Simulation summary

crystal & symmetry & system & functional & remark & result & lab value \\
\hline
BaTa2As2O11 & R-3m & +1.2% biaxial strain in the (11-20) plane & DFT-r2SCAN & doubtful: two programs disagree under PBEsol & minimum first-shell coordination distance d$_{min}$ of O 1.652 angstrom & - \\
HgZn$_4$STe$_4$ & No. 160 & +0.5% uniaxial strain along [1-100] & DFT-HSE06 & - & mean atomic volume 28.4 Å³ per atom & - \\
CdHgC$_4$N$_4$S$_4$ & No. 82 & - & DFT-HSE06 & - & theoretical direct gap E$_g$,dir 3.729 eV & band gap = 3.27 eV \\
Cd5MgSe4Te2 & P3m1 & - & SCAN0 & - & theoretical band gap 1.87 eV & - \\
AsOF & No. 33 & +3% uniaxial strain along [001], other dimensions held & HSE06+D3(BJ) & - & theoretical band gap 5.43 eV & - \\
Pb$_2$HgSn$_2$S$_5$ & No. 166 & - & DFT-PBEsol & - & formation enthalpy -0.42 eV atom⁻¹ & - \\
La$_2$CoRh$_2$Ni & No. 12 & +0.8% uniaxial strain along [010] & DFT-r2SCAN & - & mean atomic volume 17.3 Å³ per atom & - \\
Na$_2$BiInTe$_4$ & No. 10 & - & SevenNet-0 (machine-learned potential) & - & mean atomic volume 32.4 Å³ per atom & - \\
VGeO$_4$ & No. 82 & -1% uniaxial strain along [001] & DFT-HSE06 & - & theoretical band gap 2.73 eV & - \\
InGa$_4$As$_2$P$_3$ & No. 160 & - & r²SCAN+SOC & - & theoretical direct gap E$_g$,dir 1.079 eV & - \\
Cu$_2$CdTiS$_4$ & No. 121 & -1.5% uniaxial strain along [100], other dimensions held & DFT-HSE06 & - & theoretical direct gap E$_g$,dir 1.833 eV & - \\
Ti$_2$WIn & No. 123 & +3% uniaxial strain along [110] & PET-OMat-S (machine-learned potential) & without LO-TO splitting & highest optical phonon frequency at Γ 284 cm⁻¹ & - \\
Ni$_3$SnN & No. 221 & - & DFT-r2SCAN & - & wavenumber of the lowest-lying optical phonon at the Brillouin zone centre (negative if imaginary) -56.31 cm⁻¹ & - \\
YRhC$_2$ & No. 5 & - & HSE12+SOC & - & mean atomic volume 13.2 Å³ per atom & - \\
ordered Hf$_{0.5}$Zr$_{0.5}$S$_2$ & No. 164 & 1 + 1 superlattice & rev-vdW-DF2 & doubtful: two programs disagree under rev-vdW-DF2 & κ$_{ph}$ ∥ c at 300 K 1.639 W m⁻¹ K⁻¹ & - \\
L12 Mn$_3$Ge & No. 221 & +1% biaxial strain in the (001) plane & PET-OMat-S (machine-learned potential) & - & strain energy 1.143 meV per atom; mean biaxial stress (tension positive) 1.433 GPa & - \\
scandium tantalate & No. 14 & - & GW (G0W0 from HSE06) & - & theoretical band gap 4.58 eV & - \\
Ca$_2$OPo & No. 129 & - & GAM & doubtful & m$_h$* (harmonic average over directions) 0.358 m0 & - \\
AuSn$_2$ & No. 166 & +1.5% shear strain between [11-20] and [0001] & optB88-vdW & - & wavenumber of the lowest-lying optical phonon at the Brillouin zone centre (negative if imaginary) 82.08 cm⁻¹ & - \\
BaNbSbO6 & Cm & - & DFT-PBEsol & - & incompressibility 83 GPa & - \\
LiCuZn2 & Immm & - & DFT-PBEsol & - & phonon contribution to the basal-plane electrical resistivity at 300 K 4.441 micro-ohm cm; phonon-limited electrical resistivity ρ$_c$ at 300 K 4.520 micro-ohm cm; electron-phonon interaction constant lambda 0.330; 300 K electron mean free path 17.89 nm & - \\
AuKCl2 & R-3m, no. 166 & - & DFT-r2SCAN & - & wavenumber of the lowest-lying optical phonon at the Brillouin zone centre (negative if imaginary) 79.89 cm⁻¹ & - \\
Cs$_2$PdTe$_2$ & No. 71 & - & SG4 & - & mean atomic volume 37.2 Å³ per atom & - \\
MgPd$_3$Ag$_2$ & No. 164 & - & MS0 & - & formation enthalpy -0.31 eV atom⁻¹ & - \\